Ta₃MnRh₄ in I4/mmm
functional: GGA-PBEsol
volume per atom: 14.7 A^3/atom

YAuSn in P6₃mc
functional: HSE
volume per atom: 23.4 A^3/atom
expt.: volume = 22.87 Å³/atom (diffraction)